Calculated properties

HSE06 hybrid DFT predicts that ordered In0.75Ga0.25P0.25As0.75 (space group Cm) has a volume of 26.3 Å³ per atom.
GGA-PBEsol gives Cu2Ag2TiTe4 (space group C2) a volume of 25.2 Å³ per atom.
HSE06 hybrid DFT predicts that ordered K0.25Na0.75CuS (space group C2/m) has a volume of 19.3 Å³ per atom.
rev-vdW-DF2 predicts that Sn4S2OSe3Te2 (space group Pm) has a volume of 25.3 Å³ per atom.
PET-OMat-S (machine-learned potential) predicts that La5YIn6 (space group Immm) has a volume of 30.3 Å³ per atom.
SevenNet-l3i5 (machine-learned potential) gives FeCoPt (space group P-6m2) a volume of 12.7 Å³ per atom.
r2SCAN meta-GGA predicts that Pd4NiAl5 (space group P4/mmm) has a volume of 13.7 Å³ per atom.
PET-OMat-S (machine-learned potential) gives inverse Heusler Mn2CoSb a volume of 13.3 Å³ per atom.
r2SCAN meta-GGA predicts that ordered Ta2NbMo0.5W0.5Co2 (space group Amm2) has a volume of 15.0 Å³ per atom.
r2SCAN meta-GGA gives Ti4GaC2Se (space group P-6m2) a volume of 13.6 Å³ per atom.
r2SCAN meta-GGA predicts that HgZnO2 (space group I-42d) has a volume of 14.5 Å³ per atom.
DFT-LDA predicts that HgIn2PbBr4 (space group C2/m) (remark: doubtful: it relaxed to a cell whose proportions differ from the given one's by over 8%) has a volume of 28.8 Å³ per atom.
GGA-PBEsol predicts that Ru5Ni2Pt (space group Cm) has a volume of 12.9 Å³ per atom.
GGA-PBEsol predicts that Pb4CdTe2Se3 (space group Cm) has a volume of 29.0 Å³ per atom.
In experiments on Nb2O5 (C2/c), the volume is 11.91 Å³/atom (diffraction). MACE-MPA-0 (machine-learned potential) gives Nb2O5 (niobium pentoxide) (space group Pbam) a volume of 17.7 Å³ per atom.
GGA-PBEsol predicts that ordered HfNiSi1.25Ge0.75 (space group Cm) has a volume of 14.6 Å³ per atom.
r2SCAN meta-GGA gives CoGa2 (space group I4/mmm) a volume of 14.7 Å³ per atom.
r2SCAN meta-GGA predicts that CaCu2O3 (space group Pmmn) has a volume of 12.2 Å³ per atom.
r²SCAN+SOC predicts that MgZrZn2 (space group P4/mmm) has a volume of 17.7 Å³ per atom.
rev-vdW-DF2 gives SrGe2I6 (space group C2/m) a volume of 39.1 Å³ per atom.
MACE-MPA-0 (machine-learned potential) predicts that AlPtNi12Cu2 (space group I4/mmm) has a volume of 11.5 Å³ per atom.
GGA-PBEsol predicts that UBiTe (space group P4/nmm) has a volume of 28.1 Å³ per atom.
r²SCAN+SOC gives HfTi2Cu3Ga3 (space group Amm2) a volume of 14.9 Å³ per atom.
HSE06 hybrid DFT gives Cs2RbAg3As2 (space group R-3m) a volume of 33.6 Å³ per atom.
r²SCAN+rVV10 predicts that Mn3FeBC3 (space group Pm) has a volume of 8.7 Å³ per atom.
GGA-PBEsol predicts that SnAg2InBi (space group P3m1) has a volume of 24.6 Å³ per atom.
GGA-PBEsol gives NbNiCuAl (space group I-4m2) a volume of 13.4 Å³ per atom.
Experiment gives LiInSi2O6 (C2/c) a volume of 11.19 Å³/atom (diffraction). SevenNet-0 (machine-learned potential) gives LiInSi2O6 pyroxene a volume of 11.7 Å³ per atom.
GGA-PBEsol predicts that ordered Rh7Si0.5Ge0.5 (space group Fmm2) has a volume of 13.6 Å³ per atom.
GGA-PBEsol gives ordered In0.5Al0.5N (space group Pna21) a volume of 12.7 Å³ per atom.
PET-OMAD-S (machine-learned potential) gives GaB4AsP3Sb (space group P1) a volume of 14.5 Å³ per atom.
r2SCAN meta-GGA predicts that TmMn2Ge2 (space group I4/mmm) (remark: doubtful) has a volume of 18.5 Å³ per atom.